RPBE run on TaAl2 (space group P6222) finished: N(E) within ~0.2 eV of E_F = 0.690 states/eV per atom
PET-OMat-S (machine-learned potential) run on NiCo2Pt (space group #156) (remark: without LO-TO splitting) finished: highest-frequency Γ mode without LO–TO splitting = 292 cm-1
GFN1-xTB (tight binding) run on hexagonal-diamond Ge (space group P63/mmc), -3% biaxial strain in the (0001) plane finished: mean atomic volume = 23.4 Å³/atom; vs measured: unstrained Ge (Fd-3m): volume 22.63 Å³/atom (298 K, diffraction)
DFT-PBEsol run on BiTiLa2O6 (space group #123) finished: mass per unit volume = 7.199 g/cm³, average nearest-neighbour interatomic distance = 2.158 angstrom, a-axis length = 4.209 angstrom, cell length c = 8.213 angstrom, average Bi-site bond length (6 nearest neighbors) = 2.155 angstrom
DFT-r2SCAN run on FeNiPBr, freestanding sheet, uniaxially strained in-plane by +1.6%, normal to a shortest lattice vector, remaining dimensions unchanged (remark: doubtful) finished: vacuum work function = 4.88 eV
DFT-PBEsol run on NbSiC2 (space group #160) finished: heat of formation = 0.13 eV/atom
SevenNet-l3i5 (machine-learned potential) run on LuYSc2O6 (space group #156) finished: C11 = 250.2 GPa, C12 = 155.3 GPa, C13 = 101.1 GPa, C33 = 162.8 GPa, C44 = 74.03 GPa
DFT-PBEsol run on ordered TaSi0.5Ge0.5 (space group #25) finished: heat of formation = -0.27 eV/atom
PET-MAD-S 1.6 (machine-learned potential) run on In3Na (space group #221) finished: heat of formation = -0.17 eV/atom
DFT-PBEsol run on CsO3Br (space group #160) finished: mean atomic volume = 19.7 Å³/atom
PET-MAD-S 1.6 (machine-learned potential) run on Pb2O3 (space group #63), uniaxially strained by -1% along [100] finished: mean atomic volume = 15.3 Å³/atom; vs measured: unstrained Pb2O3 (P21/c): volume 15.28 Å³/atom (diffraction)
DFT-HSE06 run on Sn2PbO3 (space group #129) finished: calculated smallest direct gap = 2.015 eV
HSEsol run on ordered Ga0.75Al0.25P0.5As0.5 (space group #8), uniaxially strained by -0.75% along [001] finished: calculated smallest direct gap = 1.885 eV
DFT-PBE run on ordered Zr0.5Ti0.5SnS4, freestanding sheet, strained +1% along both in-plane axes finished: average nearest-neighbour interatomic distance = 2.520 angstrom, thickness t measured between outermost atomic centres = 2.944 angstrom, d_min(S–first shell) = 2.463 angstrom, distance from sulfur to the furthest atom in its first coordination sphere = 2.649 angstrom
DFT-PBEsol run on CoNiSi2 (space group Pmn21), -1% biaxial strain in the (001) plane finished: mean atomic volume = 11.5 Å³/atom
DFT-PBE run on ReBaH9 (space group #194) finished: heat of formation = -0.27 eV/atom
DFT-PBEsol run on ordered Hf0.5Ti0.5S2 (space group #11) (remark: without LO-TO splitting) finished: highest-frequency Γ mode without LO–TO splitting = 355 cm-1
DFT (LDA) run on InAl3C3 (space group P-6m2), -1% uniaxial strain along [0001] finished: a-axis length = 3.382 angstrom, cell length c = 9.259 angstrom, mass per unit volume = 4.197 g/cm³, average nearest-neighbour interatomic distance = 2.001 angstrom, d_min(C–first shell) = 1.953 angstrom, distance from carbon to the furthest atom in its first coordination sphere = 2.092 angstrom
DFT-PBE run on Cr4MgO8 (space group #216), biaxial ε_∥ = -0.5%, (001) plane finished: mass per unit volume = 4.147 g/cm³, average nearest-neighbour interatomic distance = 1.946 angstrom, d_min(O–first shell) = 1.928 angstrom, distance from oxygen to the furthest atom in its first coordination sphere = 2.005 angstrom, ε_⊥ (normal to the (001) plane) = 0.546 %
DFT-r2SCAN run on ZrIn2PbO6 (space group #155) finished: mass per unit volume = 7.629 g/cm³, average nearest-neighbour interatomic distance = 2.090 angstrom, a-axis length = 5.794 angstrom, cell length c = 14.02 angstrom, average In-site bond length (6 nearest neighbors) = 2.166 angstrom
DFT-PBE run on ordered Ta1.5Nb1.5Pb (space group #155), biaxial ε_∥ = -1.2%, (0001) plane finished: calculated energy band gap = 0.00 eV
r²SCAN+D3(BJ) run on ordered Li2Mg0.5Zn0.5Si0.5Ge0.5O4 (space group #6), 6 GPa finished: calculated energy band gap = 4.75 eV
PBE+D3(BJ) run on AlPN2 (space group P-6m2) finished: mean atomic volume = 12.2 Å³/atom
DFT-PBE run on B2 AuCd (space group #221) finished: heat of formation = -0.17 eV/atom; vs measured: formation enthalpy -37.8 kJ/mol